ordered Sn0.4375Ge0.125Si0.4375 [No. 156], at 1 GPa / DFT (r2SCAN) / ΔV/V_0 -1.593 %
Nb2TaCN2 [P3m1] / MACE-MPA-0 (machine-learned potential) / bulk modulus K 339 GPa
AgCuHgI4 [No. 16] / GFN1-xTB (tight binding) / mean atomic volume 36 Å3/atom
ordered AgCl0.5Br0.5 [No. 166], (0001) in-plane biaxial strain of +1.5% / DFT (PBE) (remark: without LO-TO splitting) / maximum zone-center phonon frequency (no LO-TO splitting) 148 cm^-1
ZrSiO4 [No. 65] / PW91 / mean atomic volume 11 Å3/atom; vs measured: ZrSiO4 (I41/amd): volume = 10.93 Å³/atom (diffraction)
MoSn2 [P6222] / PET-OMAD-S (machine-learned potential) / bulk modulus K 134 GPa
WMo2VO8 [No. 25] / DFT (PBE) (remark: doubtful: it includes the strain energy of another functional's geometry) / ΔH_f -1.9 eV atom⁻¹
MgScGaO4 [No. 160], [0001] axis strained by +4.5%, remaining dimensions unchanged / PET-OMat-S (machine-learned potential) / E(ε) − E(0) 15.36 meV per atom / tension-positive uniaxial stress 9.033 GPa
ordered Sn0.0625Ge0.1875Si0.75 [No. 8], (100) in-plane biaxial strain of +0.8% / DFT (PBEsol) / mean atomic volume 21 Å3/atom
CdGeAs2 [No. 39] / DFT (r2SCAN) / a 8.422 Å / unit-cell parameter b 8.382 Å / length of lattice vector c 11.57 Å / D_calc 5.449 g cm⁻³ / ⟨d_NN⟩ 2.468 Å; vs measured: CdGeAs2 (chalcopyrite, I-42d): density = 5.6 g/cm³ (298 K, crystalline)
PtPb2 [No. 164] / DFT-LDA / theoretical E_gap 0.0 eV
CSi2O6 [No. 21] / DFT (PBEsol) / D_calc 2.600 g cm⁻³ / ⟨d_NN⟩ 1.482 Å / a 4.900 Å / unit-cell parameter b 8.133 Å / length of lattice vector c 5.261 Å / ⟨d_NN⟩ (C site, 4-fold coordination) 1.377 Å
ordered SnS1.25Se0.75 [No. 156] / PBEsol0 / theoretical E_gap 1.6 eV; vs measured: SnS1.25Se0.75 (alloy, P-3m1): optical gap = 1.71 eV (300 K, piezoreflectance)
Ba [Fm-3m] / DFT (PBE) / electronic density of states near the Fermi level (within about 0.2 eV) 1.677 states/eV per atom / Fermi-surface average of v_F 2.679 10⁵ m/s / G_VRH 3.87 GPa / Hill Young's modulus E_H 10.03 GPa / second-order elastic constant C11 9.19 GPa / second-order elastic constant C12 7.64 GPa; vs measured: Ba (Im-3m): shear modulus = 4.8 GPa; Ba (bcc, Im-3m): Young's modulus = 12.4 GPa
InGa5P6 [No. 8], (001) in-plane biaxial strain of +3% / r2SCAN+D3(BJ)-ATM / E(ε) − E(0) 16.23 meV per atom / mean in-plane stress σ_∥ (positive = tensile) 4.040 GPa
Ge3SnI8 [P3m1] / rev-vdW-DF2 / ΔH_f -0.7 eV atom⁻¹
Pb2Si2CGe3 [Pm] / r2SCAN+rVV10 (remark: doubtful: it includes the strain energy of another functional's geometry) / ΔH_f 0.4 eV atom⁻¹
B2 FeRh [No. 221] / DFT (r2SCAN) / electronic density of states near the Fermi level (within about 0.2 eV) 0.795 states/eV per atom / Fermi-surface average of v_F 3.279 10⁵ m/s / electron spin polarization in an energy window around E_F -81.01 % / G_VRH 86.84 GPa / Hill Young's modulus E_H 230.0 GPa / second-order elastic constant C11 302.2 GPa; vs measured: Young's modulus = 170 GPa (measured Young's modulus)
CaTiO3 [P4mm] / DFT (PBE) (remark: without LO-TO splitting) / maximum zone-center phonon frequency (no LO-TO splitting) 723 cm^-1
MnFePtPd5 [No. 47], using the MnFePtNi5 cell parameters / DFT (PBEsol) / electronic density of states near the Fermi level (within about 0.2 eV) 0.684 states/eV per atom / electron spin polarization in an energy window around E_F -4.18 % / largest single-site spin moment (m_max) 3.502 Bohr magnetons
LiCuClBr [P3m1] / DFT (PBEsol) / wavenumber of the lowest-lying optical phonon at the Brillouin zone centre (negative if imaginary) 35.22 cm^-1
Ta2W2MoN5 [No. 156] / PET-MAD-S 1.6 (machine-learned potential) / wavenumber of the lowest-lying optical phonon at the Brillouin zone centre (negative if imaginary) 48.93 cm^-1
ordered Cd0.5Hg0.5S [No. 115], [110]–[001] shear strain: +2.25% / Stillinger-Weber (force field) (remark: without LO-TO splitting) / maximum zone-center phonon frequency (no LO-TO splitting) 368 cm^-1
LaNiC2 [No. 38] / MACE-MPA-0 (machine-learned potential) / ΔH_f -0.3 eV atom⁻¹
Zn6GaAl3O12 [No. 8], -1% strain applied along the [001] axis / PBE0 / theoretical E_gap 3.9 eV
AgCl [F-43m] / DFT (PBEsol) / mean atomic volume 25 Å3/atom; vs measured: AgCl (Fm-3m): volume = 21.33 Å³/atom (diffraction)
SnZnSeTe [No. 160] / PET-OMAD-S (machine-learned potential) / wavenumber of the lowest-lying optical phonon at the Brillouin zone centre (negative if imaginary) 64.19 cm^-1
ordered GaTe0.5Se0.5 [No. 187], at 4 GPa / PET-OMat-S+D3(BJ) (machine-learned potential) / wavenumber of the lowest-lying optical phonon at the Brillouin zone centre (negative if imaginary) 30.28 cm^-1
Co2AgAl2 [No. 139] / SevenNet-l3i5 (machine-learned potential) (remark: doubtful: it relaxed to a cell whose proportions differ from the given one's by over 8%) / second-order elastic constant C44 40.40 GPa / ν (Hill average) 0.371 / v_L (polycrystal) 5.463 km s⁻¹ / transverse elastic wave velocity in the polycrystal 2.475 km s⁻¹ / θ_D from the mean sound velocity 348.8 K
ordered In1.5Al0.5O3 [No. 146], [1-100]–[0001] shear strain: +1.8% / DFT (PBEsol) / electron effective mass 0.18 m_e
Ba3Ti2SnO9 [Cmmm], at 10 GPa / rigid-ion Morse (force field) / mean atomic volume 13 Å3/atom
WMoS3Se [P3m1], -1.5% biaxial strain in the (0001) plane / rev-vdW-DF2 / theoretical lowest direct bandgap 1.253 eV